Simulation summary

rhombohedral PtCo$_3$Ir (R3m) | DFT-PBEsol (remark: doubtful) | density of states within about 0.2 eV of the Fermi level 1.250 states/eV per atom
rhombohedral YMg$_2$SbO$_6$ (R3) | DFT-PBEsol | energy of formation -2.63 eV per atom
Ru9Ni (P-6m2), -3.6% biaxial strain in the (0001) plane, other dimensions held | PET-OMat-S (machine-learned potential) | energy relative to the unstrained cell 84.90 meV/atom | mean in-plane stress, positive in tension -31.11 GPa
tetragonal VCa$_2$O$_4$ (I4/mmm) | WC (remark: doubtful: it includes the strain energy of another functional's geometry) | energy of formation -3.03 eV per atom
orthorhombic IrCo$_5$Ti$_6$ (Immm), -2% axial strain in the [010] direction | PBEsol+DMFT | largest lasting moment of a d shell in the paramagnet 0.515 μB | largest instantaneous moment of a d shell 1.618 μB | mass enhancement of the quasiparticles 1.635
monoclinic Mo$_4$W$_2$Nb (C2/m), +0.8% axial strain in the [001] direction | DFT-PBEsol | density of states within about 0.2 eV of the Fermi level 0.493 states/eV per atom | uniaxial stress, positive in tension 2.364 GPa
rhombohedral ScNaSSe (R3m), at the lattice parameters of NaYSSe | DFT-HSE06 | calculated band gap 2.72 eV
rhombohedral Al$_2$Zn$_3$S$_5$Se (R3), (0001) plane strained biaxially by +1% | DFT-HSE06 | onset of strong absorption (10 per μm) 4.628 eV | reflectance at 589 nm 15.10 % | refractive index at 589 nm 2.271 | extinction coefficient at 589 nm 0.000 | refractive index at 193 nm 2.990 | extinction coefficient at 193 nm 1.446
monoclinic UCsO$_3$Br (P2$_1$/m), +1% axial strain in the [010] direction | DFT-r2SCAN | longest distance from Br to its first shell of neighbours 3.139 Å | mean transverse strain -0.263 %
NaCdI3 (R-3) | DFT-PBEsol | volume 35.6 Å³ per atom
L12 TiPt3 (Pm-3m), +0.5% uniaxial strain along [001] | DFT-PBEsol | volume 14.8 Å³ per atom [measured: unstrained TiPt3 (Pm-3m): volume 14.80 Å³/atom (diffraction)]
trigonal Ca$_3$N$_2$ (P-3m1) | DFT-PBEsol | energy of formation -0.80 eV per atom [measured: Ca3N2 (Ia-3): formation enthalpy -0.902 eV/atom (298 K)]